Computed values

1. orthorhombic Tb5P2S3 [Immm]: r2SCAN meta-GGA ΔR between polarizations at 555 nm 5 points
2. Tl2In10Sn3Te19 [C2]: HSE06 hybrid DFT calculated minimum direct band gap 1.47 eV
3. monoclinic Rb3LiBr4 [C2/m]: r2SCAN+rVV10 B_0 15 GPa
4. tetragonal In2PN [I-42d], (1 0 2) surface plane: r2SCAN meta-GGA ionization potential 5.27 eV
5. tetragonal ZnBeSe2 [I-42d], temperature: 300: r2SCAN+rVV10 c-axis κ_lat at 300 K from first-principles Boltzmann transport (r²SCAN) 18.14 W m-1 K-1
6. tetragonal Ba4SbNSe [I4mm], temperature: 300: Boltzmann equation in PET-MAD, on a structure that the potential relaxed and DFT didn't mean LTC at 300 K (phonon Boltzmann equation, machine-learned force field) 0.88 W m-1 K-1, κ_ph at 300 K along the most thermally conductive direction, from the BTE using a machine learning potential (MLP) 1.04 W m-1 K-1, smallest eigenvalue of κ_lat (ML potential, phonon BTE, T = 300 K) 0.57 W m-1 K-1, κ_L,max/κ_L,min at 300 K (MLIP, BTE) 1.83, average isotopically pure lattice thermal conductivity at 300 K (BTE, machine-learning potential) 0.88 W m-1 K-1, average phonon broadening relative to mode frequency at 300 K from the BTE with a machine-learning force field 5.90 %
7. orthorhombic BaSnGeSbAs [Pmm2]: r2SCAN meta-GGA (remark: without scattering by electrons) r2SCAN-BTE κ_l ∥ a at 300 K 0.67 W m-1 K-1, κ_ph(300 K) parallel to b from the Peierls–Boltzmann equation at the r²SCAN level 0.75 W m-1 K-1, c-axis κ_lat at 300 K from first-principles Boltzmann transport (r²SCAN) 0.54 W m-1 K-1, isotropic average of the lattice thermal conductivity tensor at 300 K without isotopic disorder (phonon Boltzmann equation, r2SCAN meta-GGA) 0.66 W m-1 K-1, κ_L along the highest-κ direction at 300 K (r2SCAN, BTE) 0.75 W m-1 K-1
8. cubic Nb6IrAl [Pm-3], (3 1 2) surface plane: r2SCAN meta-GGA surface energy σ 2.62 J m-2
9. rhombohedral BeGaBO4 [R-3], (12-32) surface plane: r2SCAN meta-GGA surface energy σ 1.16 J m-2
10. orthorhombic GaAl2As3 [Imm2]: r2SCAN meta-GGA B_0 75 GPa
11. orthorhombic Tl2GeTe4 [Pnma]: r2SCAN+rVV10 density 7.05 g/cm3, ΔE vs. competing phases 29 meV/atom, E_coh per atom 2.87 eV/atom
12. monoclinic Ni3CuP8 [P2/m], no spin: r2SCAN meta-GGA cell volume per atom 14.1 Å³ per atom
13. tetragonal TiPdSn [P-4m2]: GGA-PBEsol total magnetic moment per atom 0.00 Bohr magnetons per atom
14. monoclinic Rb3ReO5 [P21], (1 0 -1) surface plane: r2SCAN meta-GGA ionization potential 3.80 eV
15. rhombohedral Al2GeSiTe2 [R3m]: HSE06 hybrid DFT calculated minimum direct band gap 1.62 eV
16. rhombohedral BaMn2(AsO4)2 [R-3]: r2SCAN+U density 4.94 g/cm3
17. rhombohedral La4Ti3O12 [R-3]: r2SCAN meta-GGA optical permittivity ε_opt 5.50, lowest zone-center optical phonon frequency 86 cm^-1, wavenumber of the highest vibrational mode at the Brillouin zone center with TO–LO splitting 756 cm^-1, average polar-mode frequency ⟨ω⟩ 131 cm^-1
18. Zr3TiNb2N [Fd-3m]: r2SCAN meta-GGA E_form -0.51 eV/atom
19. monoclinic rhodium vanadate [P2/c]: r2SCAN+U density 6.10 g/cm3, ΔE vs. competing phases 34 meV/atom, D(E_F) 0.06 per eV per atom
20. monoclinic BiAsO3 [Cc]: r2SCAN+D4 E_form -1.37 eV/atom
21. trigonal Al2CrMoO6 [P-3m1], temperature: 300, grain: 20: Boltzmann equation in PET-OMat, on a structure that the potential relaxed and DFT didn't ratio of coherences' conductivity κ_C to total lattice thermal conductivity at 300 K (Boltzmann equation, machine-learned force field) 0.77 %, Γ_4ph/Γ_total of heat-carrying modes (300 K, BTE, ML potential) 2.2 %, κ-weighted median phonon MFP (MLIP, BTE, 300 K) 66.7 nm, 300 K lattice thermal conductivity (LTC) along a from the Peierls–Boltzmann equation using a machine-learned potential 44.59 W m-1 K-1, lattice contribution to the thermal conductivity along b at 300 K (Boltzmann transport, ML interatomic potential) 44.59 W m-1 K-1, c-axis lattice thermal conductivity at 300 K from the Boltzmann transport equation with a machine-learned potential 23.28 W m-1 K-1
22. cubic germanium telluride [Fm-3m]: r2SCAN+rVV10 shear modulus μ 48 GPa, Young's modulus of elasticity 110 GPa [measured: GeTe (R3m): shear modulus 23.4 GPa (ultrasonic pulse-echo time of flight), Young's modulus 50.9 GPa (resonant ultrasound spectroscopy at room temperature)]
23. hexagonal scandium monotelluride [P63/mmc]: the bands' velocities (r2SCAN, with PBEsol's spin-orbit correction) r2SCAN plasma frequency 2.22 eV
24. cubic RbBiInCl6 [F-43m]: r2SCAN meta-GGA total magnetic moment per atom 0.00 Bohr magnetons per atom
25. monoclinic Li2BaW2O8 [P21/c], (1 0 2) surface plane: r2SCAN meta-GGA surface energy σ 0.29 J m-2
26. α-dicobalt silicide, (0 1 3) surface plane: r2SCAN meta-GGA electron work function 4.83 eV
27. half-Heusler HfCoBi: r2SCAN meta-GGA density 12.74 g/cm3, ΔE vs. competing phases -47 meV/atom, E_coh per atom 4.78 eV/atom
28. PbSb2O6-type calcium metaantimonate, carriers: electrons: PBEsol, with HSE06's band energies relative contribution of acoustic phonons to the resistivity for conduction electrons, to the nearest 5 per cent 0.00 %, DOS effective mass m*_d of electrons with HSE06 band energies 0.41 mₑ
29. rhombohedral NaInS2 [R-3m]: r2SCAN meta-GGA E_form -1.11 eV/atom
30. tetragonal Ge4SiO4TeSe5 [P-4], gap: G0W0, wavelength: 193, period: 100, width: 30, height: 150: r2SCAN with the gap of G0W0@r2SCAN, with independent particles refractive index n of the film at 193 nm 2.49, k_film(193 nm) 0.84
31. orthorhombic SiOS [C2221]: vdW-DF-cx total magnetic moment per atom 0.00 Bohr magnetons per atom
32. monoclinic silver bismuth sulfide [C2/c]: r2SCAN meta-GGA B_0 29 GPa